Computed values

Calculations on CoNiPt2Se8 in No. 1 with DFT (PBEsol) (remark: doubtful: it includes the strain energy of another functional's geometry) yield an energy of mixing from CoPtSe4 and NiPtSe4 in the P1 structure of -4.287 meV/atom. With HISS, we obtain for the (100) surface of Cs2SnBr4I2 in I4/mmm (7.9 Å film) a computed smallest direct gap of 2.750 eV. In the lab, Cs2SnBr4I2 (alloy, Fm-3m) shows a band gap of 1.63 eV (film, from diffuse reflectance spectra). With DFT (r2SCAN), we obtain for a (100) slab of La2NTe in No. 129 (9.4 Å film) a work function of 2.39 eV. With SevenNet-0 (machine-learned potential), we obtain for neutral V_O (site 1 of 4) in Sn3GeO8 in No. 47 (24-atom cell, from the pure elements) a defect formation energy of 4.21 eV. Calculations on P_Se (next to 3 Cd and 1 Hg) in Cd2Hg2SSe3 in No. 160 (1 in 12) with optB88-vdW (remark: doubtful: it includes the strain energy of another functional's geometry) yield a substitution energy of 1.56 eV. Calculations on a (100) slab of Ni2AuZn in No. 119 (5.6 Å film) with DFT (r2SCAN) yield a work function of 4.86 eV. With HISS, we obtain for HfMnO4 in P2/c (remark: not the ground state) a net moment of 0.50 μB/atom. With DFT (PBEsol), we obtain for a (101) film of Fe3Pt2Pd (about 10 Å thick ({301} on the underlying tetragonal axes), with Mn for the outermost Pt) a mean distance to the nearest neighbour of 2.554 Å, a height between the outermost atoms of 9.357 Å and a distance from a replaced site to the nearest atom of the rest of the film of 2.526 Å. With HISS, we obtain for a (100) slab of In3Ga2As3Sb2 in No. 44 (8.6 Å film) an electron affinity of 3.72 eV. Calculations on neutral V_Ru in YRu2GeP in No. 107 (25-atom cell, from the pure elements) with rev-vdW-DF2 (remark: doubtful: it includes the strain energy of another functional's geometry) yield a defect formation energy of 1.42 eV. With hybrid DFT (HSE06), we obtain for ZnHgGe2P2As2 in No. 1 an energy of formation of -0.13 eV/atom. With DFT (PBEsol), we obtain for P substituting for B (site 1 of 5) in MgB7 in C2/m (1 in 56) a computed widest gap near the Fermi level of 0.746 eV and a computed gap between filled and empty levels of 0.021 eV. Measurements on undoped MgB7 (Imma) find a band gap of 1.9 eV (single crystal, UV-vis spectroscopy).